First-principles data

rhombohedral lanthanum gallate, +1.8% shear deformation between [0001] and [1-100] by hybrid DFT (HSE06) → calculated electronic band gap 5.41 eV; vs experimental value: unstrained LaGaO3 (orthorhombic perovskite, Pnma): band gap = 4.4 eV
Ir7Al3 in C2/m, #12, (010) in-plane biaxial strain of +2% by DFT (r2SCAN) → density of states N(E) averaged over approximately E_F ± 0.2 eV 0.567 states/eV per atom, E(ε) − E(0) 13.97 meV per atom
VSn2 in Fddd, #70 by DFT (PBEsol) → volume per atom 19.6 Å^3/atom; vs experimental value: volume = 20.24 Å³/atom (diffraction)
Ru2As2TeSe in P-1 by r2SCAN0 → calculated electronic band gap 2.49 eV
ScIrFeB2 in I-4m2, #119 by MVS → magnetic moment per atom 0.50 μ_B/atom
MnFe2PtNi2 in P4mm, #99, (001)-plane biaxial strain: +2%, cell clamped out of plane by MACE-MPA-0 (machine-learned potential) → E(ε) − E(0) 10.05 meV per atom, average in-plane normal stress (+ tensile, − compressive) 6.106 GPa
Cu3Ni3Cd2 in Pmmm, #47, lattice fixed to that of Pt3Ni3Cd2 by MACE-MPA-0 (machine-learned potential) → Hill shear modulus 35.87 GPa, VRH Young's modulus 92.16 GPa, ν (Hill average) 0.285, longitudinal wave speed c_L in a polycrystal 3.804 km/s, S-wave velocity of the polycrystalline material 2.087 km/s, Debye temperature (elastic) 281.4 K
ScTaPt4Ga2 in P-6m2, #187, lattice fixed to that of ScTaNi4Ga2 by N12 → density of states N(E) averaged over approximately E_F ± 0.2 eV 0.386 states/eV per atom
CaAuGa6 in P4/mmm, #123, (001) in-plane biaxial strain of -3% by DFT (r2SCAN) → length of lattice vector a 4.277 Å, unit-cell parameter c 8.390 Å, crystallographic density D_x 7.090 g/cm³, mean nearest-neighbour distance 2.640 Å, smallest first-neighbour distance of calcium 3.264 Å, longest Ca–neighbour distance in the first coordination sphere 3.420 Å
InAl4P4Sb in Imm2, #44, lattice fixed to that of InAl4P4As by hybrid DFT (HSE06) → calculated electronic band gap 0.65 eV
Fe3GeO4 in I-42m, #121, pressure: 6 GPa by OFR2 (remark: not the ground state) → density of states N(E) averaged over approximately E_F ± 0.2 eV 0.461 states/eV per atom, spin polarisation of the electronic states near the Fermi level -99.96 %, maximum atom-resolved spin moment 3.612 μB
Y4Sb3S in Pmm2 by DFT (r2SCAN) → volume per atom 28.7 Å^3/atom
InGa6N4As3 in R3m, #160, (0001) in-plane biaxial strain of +1% by r2SCAN+SOC → density of states N(E) averaged over approximately E_F ± 0.4 eV 0.085 states/eV per atom
V3Re2Al in P4/mmm, #123 by r2SCAN+rVV10 → enthalpy of formation -0.36 eV per atom
Ti4GaSn in P-6m2, #187, (0001) in-plane biaxial strain of +0.5% by AM05 → density of states N(E) averaged over approximately E_F ± 0.2 eV 1.067 states/eV per atom
Sr3As2O8 in R-3m, #166, lattice fixed to that of Sr3Nb2O8 by DFT (PBEsol) → hole effective mass (harmonic mean over directions) 2.333 m_e